First-principles data

- trigonal ditantalum nitride (Ta₂N) (P3̄1m): r2SCAN meta-GGA (remark: metallic, and in good metals electrons carry most of the heat) κ_e (Wiedemann–Franz, 300 K) 25 W/mK, Pugh ratio (K/G) 1.86, longitudinal sound velocity 5.76 km/s, S-wave velocity V_S 3.22 km/s, average sound speed v_avg 3.59 km/s, Debye temperature θ_D 451 K, amorphous limit of the lattice thermal conductivity 1.2 W/mK; vs experiment: Ta2N (phase not stated): Debye temperature = 231 K
- rhombohedral GaPdO₂ (R3̄m): r2SCAN meta-GGA (remark: metallic, and in good metals electrons carry most of the heat) κ_e (Wiedemann–Franz, 300 K) 130 W/mK, Pugh ratio (K/G) 2.41, longitudinal sound velocity 6.21 km/s, S-wave velocity V_S 3.21 km/s, average sound speed v_avg 3.59 km/s, Debye temperature θ_D 477 K, amorphous limit of the lattice thermal conductivity 1.4 W/mK
- hexagonal Sn₂Pd₄YLa (P6̄m2): r2SCAN meta-GGA (remark: metallic, and in good metals electrons carry most of the heat) κ_e (Wiedemann–Franz, 300 K) 32 W/mK, Pugh ratio (K/G) 2.63, longitudinal sound velocity 4.21 km/s, S-wave velocity V_S 2.11 km/s, average sound speed v_avg 2.37 km/s, Debye temperature θ_D 256 K, amorphous limit of the lattice thermal conductivity 0.62 W/mK
- tetragonal Al₂Pt₅Y (I4/mmm): r2SCAN meta-GGA (remark: metallic, and in good metals electrons carry most of the heat) κ_e (Wiedemann–Franz, 300 K) 71 W/mK, Pugh ratio (K/G) 2.57, longitudinal sound velocity 4.43 km/s, S-wave velocity V_S 2.24 km/s, average sound speed v_avg 2.52 km/s, Debye temperature θ_D 299 K, amorphous limit of the lattice thermal conductivity 0.79 W/mK
- cubic ZnCoSb (F4̄3m): r2SCAN meta-GGA (remark: metallic, and in good metals electrons carry most of the heat) κ_e (Wiedemann–Franz, 300 K) 55 W/mK, Pugh ratio (K/G) 2.77, longitudinal sound velocity 4.68 km/s, S-wave velocity V_S 2.31 km/s, average sound speed v_avg 2.59 km/s, Debye temperature θ_D 303 K, amorphous limit of the lattice thermal conductivity 0.79 W/mK
- cubic RhNb₃ (Pm3̄n): r2SCAN meta-GGA (remark: metallic, and in good metals electrons carry most of the heat) κ_e (Wiedemann–Franz, 300 K) 23 W/mK, Pugh ratio (K/G) 2.26, longitudinal sound velocity 6.04 km/s, S-wave velocity V_S 3.19 km/s, average sound speed v_avg 3.56 km/s, Debye temperature θ_D 412 K, amorphous limit of the lattice thermal conductivity 1.0 W/mK
- orthorhombic NiTiAs (Pnma): r2SCAN meta-GGA (remark: metallic, and in good metals electrons carry most of the heat) κ_e (Wiedemann–Franz, 300 K) 7.4 W/mK, Pugh ratio (K/G) 2.46, longitudinal sound velocity 6.09 km/s, S-wave velocity V_S 3.13 km/s, average sound speed v_avg 3.50 km/s, Debye temperature θ_D 437 K, amorphous limit of the lattice thermal conductivity 1.2 W/mK
- Sc3Rh2Ag (P4/mmm): r2SCAN meta-GGA (remark: metallic, and in good metals electrons carry most of the heat) κ_e (Wiedemann–Franz, 300 K) 58 W/mK, Pugh ratio (K/G) 2.66, longitudinal sound velocity 5.05 km/s, S-wave velocity V_S 2.53 km/s, average sound speed v_avg 2.84 km/s, Debye temperature θ_D 324 K, amorphous limit of the lattice thermal conductivity 0.83 W/mK
- hexagonal AlNb₂TaB₈ (P6/mmm): r2SCAN meta-GGA (remark: metallic, and in good metals electrons carry most of the heat) κ_e (Wiedemann–Franz, 300 K) 49 W/mK, Pugh ratio (K/G) 1.52, longitudinal sound velocity 8.14 km/s, S-wave velocity V_S 4.82 km/s, average sound speed v_avg 5.34 km/s, Debye temperature θ_D 762 K, amorphous limit of the lattice thermal conductivity 2.3 W/mK
- trigonal Hf₂ScN₃ (P3̄m1): r2SCAN meta-GGA (remark: metallic, and in good metals electrons carry most of the heat) κ_e (Wiedemann–Franz, 300 K) 50 W/mK, Pugh ratio (K/G) 1.40, longitudinal sound velocity 6.84 km/s, S-wave velocity V_S 4.14 km/s, average sound speed v_avg 4.58 km/s, Debye temperature θ_D 604 K, amorphous limit of the lattice thermal conductivity 1.7 W/mK
- CrB-type strontium monosilicide (Cmcm): r2SCAN meta-GGA (remark: metallic, and in good metals electrons carry most of the heat) κ_e (Wiedemann–Franz, 300 K) 18 W/mK, Pugh ratio (K/G) 1.39, longitudinal sound velocity 5.14 km/s, S-wave velocity V_S 3.11 km/s, average sound speed v_avg 3.44 km/s, Debye temperature θ_D 339 K, amorphous limit of the lattice thermal conductivity 0.69 W/mK
- orthorhombic Sn₂Mg₅Sr (Immm): r2SCAN meta-GGA (remark: metallic, and in good metals electrons carry most of the heat) κ_e (Wiedemann–Franz, 300 K) 14 W/mK, Pugh ratio (K/G) 1.38, longitudinal sound velocity 4.77 km/s, S-wave velocity V_S 2.90 km/s, average sound speed v_avg 3.20 km/s, Debye temperature θ_D 320 K, amorphous limit of the lattice thermal conductivity 0.66 W/mK
- trigonal Al₂Au₂AgMg (P3̄m1): r2SCAN meta-GGA (remark: metallic, and in good metals electrons carry most of the heat) κ_e (Wiedemann–Franz, 300 K) 84 W/mK, Pugh ratio (K/G) 2.81, longitudinal sound velocity 4.02 km/s, S-wave velocity V_S 1.98 km/s, average sound speed v_avg 2.22 km/s, Debye temperature θ_D 258 K, amorphous limit of the lattice thermal conductivity 0.68 W/mK
- hexagonal Sn₂Ti₆As (P6̄2m): r2SCAN meta-GGA (remark: metallic, and in good metals electrons carry most of the heat) κ_e (Wiedemann–Franz, 300 K) 13 W/mK, Pugh ratio (K/G) 2.22, longitudinal sound velocity 5.72 km/s, S-wave velocity V_S 3.03 km/s, average sound speed v_avg 3.39 km/s, Debye temperature θ_D 386 K, amorphous limit of the lattice thermal conductivity 0.96 W/mK
- TiVW (P3m1): r2SCAN meta-GGA (remark: metallic, and in good metals electrons carry most of the heat) κ_e (Wiedemann–Franz, 300 K) 24 W/mK, Pugh ratio (K/G) 2.48, longitudinal sound velocity 5.17 km/s, S-wave velocity V_S 2.65 km/s, average sound speed v_avg 2.96 km/s, Debye temperature θ_D 355 K, amorphous limit of the lattice thermal conductivity 0.94 W/mK
- orthorhombic NiNbB (Cmcm): r2SCAN meta-GGA (remark: metallic, and in good metals electrons carry most of the heat) κ_e (Wiedemann–Franz, 300 K) 26 W/mK, Pugh ratio (K/G) 1.71, longitudinal sound velocity 7.48 km/s, S-wave velocity V_S 4.29 km/s, average sound speed v_avg 4.76 km/s, Debye temperature θ_D 636 K, amorphous limit of the lattice thermal conductivity 1.8 W/mK
- NiRuAl2 (P4/mmm): r2SCAN meta-GGA (remark: metallic, and in good metals electrons carry most of the heat) Wiedemann–Franz estimate of the electron thermal conductivity in PBEsol at 300 K 170 W/mK, Pugh ratio (K/G) 1.69, longitudinal sound velocity 7.01 km/s, S-wave velocity V_S 4.03 km/s, average sound speed v_avg 4.47 km/s, Debye temperature θ_D 573 K, amorphous limit of the lattice thermal conductivity 1.5 W/mK
- orthorhombic GaZnTiMg (Pmmm): r2SCAN meta-GGA (remark: metallic, and in good metals electrons carry most of the heat) κ_e (Wiedemann–Franz, 300 K) 51 W/mK, Pugh ratio (K/G) 1.43, longitudinal sound velocity 5.71 km/s, S-wave velocity V_S 3.44 km/s, average sound speed v_avg 3.80 km/s, Debye temperature θ_D 449 K, amorphous limit of the lattice thermal conductivity 1.1 W/mK
- rhombohedral CaC₆ (R3̄m): r2SCAN meta-GGA (remark: metallic, and in good metals electrons carry most of the heat) κ_e (Wiedemann–Franz, 300 K) 41 W/mK, Pugh ratio (K/G) 1.51, longitudinal sound velocity 11.1 km/s, S-wave velocity V_S 6.60 km/s, average sound speed v_avg 7.31 km/s, Debye temperature θ_D 1000 K, amorphous limit of the lattice thermal conductivity 2.9 W/mK; vs experiment: Debye temperature = 598 K (calorimetric, relaxation calorimetry)
- hexagonal Ir₃Zr₅ (P6₃/mcm): r2SCAN meta-GGA (remark: metallic, and in good metals electrons carry most of the heat) κ_e (Wiedemann–Franz, 300 K) 6.3 W/mK, Pugh ratio (K/G) 3.32, longitudinal sound velocity 4.61 km/s, S-wave velocity V_S 2.14 km/s, average sound speed v_avg 2.41 km/s, Debye temperature θ_D 267 K, amorphous limit of the lattice thermal conductivity 0.69 W/mK
- orthorhombic Sc₃GeSe₂ (Immm): r2SCAN meta-GGA (remark: metallic, and in good metals electrons carry most of the heat) κ_e (Wiedemann–Franz, 300 K) 37 W/mK, Pugh ratio (K/G) 1.47, longitudinal sound velocity 5.71 km/s, S-wave velocity V_S 3.41 km/s, average sound speed v_avg 3.78 km/s, Debye temperature θ_D 410 K, amorphous limit of the lattice thermal conductivity 0.93 W/mK
- tetragonal AgCu₂Pd₃ (P4/mmm): r2SCAN meta-GGA (remark: metallic, and in good metals electrons carry most of the heat) κ_e (Wiedemann–Franz, 300 K) 190 W/mK, Pugh ratio (K/G) 4.04, longitudinal sound velocity 4.43 km/s, S-wave velocity V_S 1.91 km/s, average sound speed v_avg 2.16 km/s, Debye temperature θ_D 266 K, amorphous limit of the lattice thermal conductivity 0.78 W/mK
- tetragonal ZnCuTi₄ (P4/mmm): r2SCAN meta-GGA (remark: metallic, and in good metals electrons carry most of the heat) κ_e (Wiedemann–Franz, 300 K) 13 W/mK, Pugh ratio (K/G) 2.17, longitudinal sound velocity 6.04 km/s, S-wave velocity V_S 3.23 km/s, average sound speed v_avg 3.61 km/s, Debye temperature θ_D 429 K, amorphous limit of the lattice thermal conductivity 1.1 W/mK
- tetragonal Pt₄Co₅ (I4/mmm): r2SCAN meta-GGA (remark: metallic, and in good metals electrons carry most of the heat) Wiedemann–Franz estimate of the electron thermal conductivity in PBEsol at 300 K 120 W/mK, Pugh ratio (K/G) 2.92, longitudinal sound velocity 4.70 km/s, S-wave velocity V_S 2.28 km/s, average sound speed v_avg 2.56 km/s, Debye temperature θ_D 323 K, amorphous limit of the lattice thermal conductivity 0.93 W/mK
- orthorhombic tungsten digermanide (WGe₂) (Pnma): r2SCAN meta-GGA (remark: metallic, and in good metals electrons carry most of the heat) κ_e (Wiedemann–Franz, 300 K) 20 W/mK, Pugh ratio (K/G) 1.42, longitudinal sound velocity 5.56 km/s, S-wave velocity V_S 3.35 km/s, average sound speed v_avg 3.70 km/s, Debye temperature θ_D 440 K, amorphous limit of the lattice thermal conductivity 1.1 W/mK
- tetragonal Al₄V₂Y (I4/mmm): r2SCAN meta-GGA (remark: metallic, and in good metals electrons carry most of the heat) κ_e (Wiedemann–Franz, 300 K) 28 W/mK, Pugh ratio (K/G) 1.24, longitudinal sound velocity 7.17 km/s, S-wave velocity V_S 4.47 km/s, average sound speed v_avg 4.92 km/s, Debye temperature θ_D 569 K, amorphous limit of the lattice thermal conductivity 1.3 W/mK
- hexagonal Ir₂Mg₄GeSi (P6̄m2): r2SCAN meta-GGA (remark: metallic, and in good metals electrons carry most of the heat) κ_e (Wiedemann–Franz, 300 K) 70 W/mK, Pugh ratio (K/G) 1.62, longitudinal sound velocity 5.41 km/s, S-wave velocity V_S 3.15 km/s, average sound speed v_avg 3.49 km/s, Debye temperature θ_D 404 K, amorphous limit of the lattice thermal conductivity 0.99 W/mK
- orthorhombic Zn₃Sr₂Ge (Pmm2): r2SCAN meta-GGA (remark: metallic, and in good metals electrons carry most of the heat) κ_e (Wiedemann–Franz, 300 K) 24 W/mK, Pugh ratio (K/G) 1.58, longitudinal sound velocity 4.10 km/s, S-wave velocity V_S 2.40 km/s, average sound speed v_avg 2.66 km/s, Debye temperature θ_D 271 K, amorphous limit of the lattice thermal conductivity 0.58 W/mK
- B11 CuTi: r2SCAN meta-GGA (remark: metallic, and in good metals electrons carry most of the heat) κ_e (Wiedemann–Franz, 300 K) 39 W/mK, Pugh ratio (K/G) 2.16, longitudinal sound velocity 5.98 km/s, S-wave velocity V_S 3.20 km/s, average sound speed v_avg 3.57 km/s, Debye temperature θ_D 440 K, amorphous limit of the lattice thermal conductivity 1.2 W/mK; vs experiment: Cu0.5Ti0.5 (alloy, amorphous): Debye temperature = 326 K (calorimetric, melt-spun ribbon, from low-temperature T^3 term, pulse calorimetry)
- orthorhombic Nb₂ZrC₃ (Immm): r2SCAN meta-GGA (remark: metallic, and in good metals electrons carry most of the heat) κ_e (Wiedemann–Franz, 300 K) 29 W/mK, Pugh ratio (K/G) 1.41, longitudinal sound velocity 8.67 km/s, S-wave velocity V_S 5.24 km/s, average sound speed v_avg 5.79 km/s, Debye temperature θ_D 757 K, amorphous limit of the lattice thermal conductivity 2.1 W/mK
- BaGa4Al3 (P4/mmm): r2SCAN meta-GGA (remark: metallic, and in good metals electrons carry most of the heat) κ_e (Wiedemann–Franz, 300 K) 45 W/mK, Pugh ratio (K/G) 1.63, longitudinal sound velocity 4.71 km/s, S-wave velocity V_S 2.74 km/s, average sound speed v_avg 3.04 km/s, Debye temperature θ_D 325 K, amorphous limit of the lattice thermal conductivity 0.73 W/mK
- orthorhombic GaYLaGe (Amm2): r2SCAN meta-GGA (remark: metallic, and in good metals electrons carry most of the heat) κ_e (Wiedemann–Franz, 300 K) 10 W/mK, Pugh ratio (K/G) 1.48, longitudinal sound velocity 4.61 km/s, S-wave velocity V_S 2.75 km/s, average sound speed v_avg 3.04 km/s, Debye temperature θ_D 308 K, amorphous limit of the lattice thermal conductivity 0.65 W/mK